Calculated properties

compound, space group, system, method, remark, result, experimental value
Chevrel-phase LiMo6Se8, -, uniaxial [1-100] strain of +2%, PET-OMat-S (machine-learned potential), -, cell volume per atom 21.1 A^3/atom, -
cubic SrRuO3, -, -, PBEsol, doubtful, magnetization M 0.30 μB/atom, "SrRuO3 (GdFeO3-type orthorhombic perovskite, Pnma): saturation moment per atom = 0.32 μB (approximate)"
rhombohedral Ge3Si, "R3m, rhombohedral", +2.4% (11-20) biaxial strain, r²SCAN, without LO-TO splitting, ω_max(Γ) 392 cm⁻¹, -
rhombohedral GeS, "R3m, rhombohedral", -, LDA, -, cell volume per atom 18.9 A^3/atom, GeS (Pnma): volume = 20.48 Å³/atom (diffraction)
monoclinic CaHfRu4Ge4, "C2/m, monoclinic", "[001], [010] shear strain component = +3.6%", MACE-MPA-0 (machine-learned potential), -, strain-induced change in total energy 6.023 meV/atom; shear stress σ_s 3.004 GPa, -
Al2SeS, -, "freestanding sheet, under an in-plane biaxial strain of -0.75%", PBEsol, doubtful, E_vac − E_CBM 4.11 eV, -
hexagonal ThSi, "P6_3/mmc, hexagonal", -, PBEsol, -, cell volume per atom 32.5 A^3/atom, ThSi (Pnma): volume = 24.08 Å³/atom (diffraction)
trigonal In3B5Sb8, "P3m1, trigonal", -, r2SCAN+rVV10, doubtful: it includes the strain energy of another functional's geometry, formation energy per atom 0.45 eV atom⁻¹, -
monoclinic SnPbBr4, "P2/m, monoclinic", -, rev-vdW-DF2, -, lattice parameter a 6.292 Å; unit-cell parameter b 4.367 Å; c 7.564 Å; density ρ 5.157 g/cm^3; average nearest-neighbor distance 3.023 Å; β angle of the conventional unit cell 90.01 deg, -
cubic Ge3N4, "I-43d, cubic", -, PW91, -, cell volume per atom 11.9 A^3/atom, -
orthorhombic SnGe7, "Pmm2, orthorhombic", -, PET-MAD-S 1.6 (machine-learned potential), -, formation energy per atom 0.05 eV atom⁻¹, -
monoclinic Ga4SnO8, "C2/m, monoclinic", "under biaxial strain of +4.5% in the (100) plane, other dimensions fixed", PBE, -, strain-induced change in total energy 52.28 meV/atom; half-trace of the in-plane stress tensor (compression negative) 14.29 GPa, -